Within GGA-PBEsol, Mg3 S2 Se1 (P3̄m1, trigonal) ((112̄0) in-plane biaxial strain of -1%) is found to have a computed smallest direct gap of 2.996 eV.

N2 Si1 Zn1 (R3m, rhombohedral) was studied in r²SCAN, where its computed smallest direct gap equals 1.006 eV.

Within PBE+D3(BJ), Li2 Mg2 N1 P1 (R3m, rhombohedral) is found to have a computed smallest direct gap of 0.501 eV.

Within PBE0@PBE, MgZn3O4 (P3m1) (-1.2% biaxial strain in the (11-20) plane) is found to have a computed smallest direct gap of 3.751 eV. In experiments on MgZn3O4 (alloy, P63mc), the band gap is 3.83 eV (film, optical absorption).

Within LDA, Mg2 N4 Si1 Sn1 (I4̄, tetragonal) is found to have a computed smallest direct gap of 2.305 eV.

Mg3SSeTe (P3m1) (-1% uniaxial strain along [11-20]) was studied in GGA-PBE, where its computed smallest direct gap equals 1.363 eV.

Within GLLB-SC, monoclinic HfO₂ ((001) in-plane biaxial strain of +4.5%) is found to have a computed smallest direct gap of 6.901 eV. In experiments on unstrained HfO2 (monoclinic, P21/c), the smallest direct gap is 5.61 eV (powder, 300 K, diffuse reflectance).

Ba2 Cs1 I2 P1 (P6̄m2, hexagonal) (constrained to the CsBa₂PBr₂ lattice) was studied in LAK, where its computed smallest direct gap equals 1.684 eV.

Sn3Si5 (P-43m) was studied in GGA-PBE, where its computed smallest direct gap equals 0.660 eV.

O5 Ta1 V1 (P4/nmm, tetragonal) was studied in GGA-PBE, where its computed smallest direct gap equals 1.936 eV.

Within HSE06@PBE, Ag1 P2 Y1 Zn1 (P3m1, trigonal) (constrained to the LaAgZnP₂ lattice) is found to have a computed smallest direct gap of 1.300 eV.

Within HSE06@PBE, Si3CO8 (C2) is found to have a computed smallest direct gap of 7.863 eV.